Zr₃HfN [Pmn2₁] / r2SCAN / V/N: 19 Å3/atom
Ti2Cu [I4/mmm] / r2SCAN / V/N: 15 Å3/atom
Pt2Tl3 [R-3c] / r2SCAN / V/N: 25 Å3/atom
Ga₂Y₅Sb [I4/mcm] / r2SCAN / V/N: 27 Å3/atom
ordered Hf₁.₅Zr₀.₅C [R-3m] / r2SCAN / V/N: 17 Å3/atom
CrSi35C36 [P3m1] / r2SCAN / V/N: 10 Å3/atom
Al₂CS [I-42d] / HSEsol / V/N: 15 Å3/atom
CdAl4Sb4S [I-4] / HSE06 / V/N: 28 Å3/atom
La3Ag4Si4 [Immm] / r2SCAN / V/N: 22 Å3/atom
Na12Co4NbO4(CO3)4(PO4)3 [P1] / r2SCAN+U / V/N: 12 Å3/atom
Bi₈Ga₁₅RuP₈ [P1] / HSEsol / V/N: 24 Å3/atom
Be₂Nb₃B₂ [Immm] / PBEsol / V/N: 11 Å3/atom
Al₂AuAgO₄ [P-6m2] / r2SCAN / V/N: 11 Å3/atom
NbFeSe₃ [P2₁/m] / r2SCAN+rVV10 / V/N: 22 Å3/atom
BiCuBa [P6₃/mmc] / r2SCAN+rVV10 / V/N: 30 Å3/atom [measured: volume = 30.43 Å³/atom (diffraction)]
BaAs₂O₆ [C2/c] / r2SCAN / V/N: 14 Å3/atom
SnAg₄Te₅ [I-4] / r2SCAN+rVV10 / V/N: 32 Å3/atom
Zn₇AgSr₂ [P-4m2] / r2SCAN / V/N: 20 Å3/atom
Zr6C3O2 [C2/m] / r2SCAN / V/N: 14 Å3/atom
W₃Ta₅ [Pmmm], non-spin-polarized / r2SCAN / V/N: 17 Å3/atom
Al₂CuRh [Cmme] / r2SCAN / V/N: 13 Å3/atom
NbAu3 [P4/mmm] / r2SCAN / V/N: 17 Å3/atom
Bi₃AsTe₆ [P2₁/m] / HSE06+D3 / V/N: 32 Å3/atom
CuMg2InSe4 [I-42m] / r2SCAN / V/N: 25 Å3/atom
SrLiN [Pnma] / r2SCAN / V/N: 17 Å3/atom
indium(III) fluoride [C2/m] / r2SCAN / V/N: 15 Å3/atom [measured: InF3 (R-3c): volume = 15.19 Å³/atom (diffraction)]
K₂Cl₂O₄ [P4/nmm] / r2SCAN / V/N: 23 Å3/atom [measured: K2Cl2O4 (Cmcm): volume = 18.07 Å³/atom (293 K, diffraction)]
barium tin oxide [R-3] / r2SCAN / V/N: 16 Å3/atom [measured: BaSnO3 (Pm-3m): volume = 13.87 Å³/atom (diffraction)]
MoTiCu₆Se₈ [P-42m] / r2SCAN / V/N: 22 Å3/atom
Al₃MgSc₅ [P6₃/mcm] / r2SCAN / V/N: 21 Å3/atom
Zn₂MgTe₃ [Cc] / r2SCAN / V/N: 30 Å3/atom
Cu₇Si [P-6m2] / r2SCAN+rVV10 / V/N: 11 Å3/atom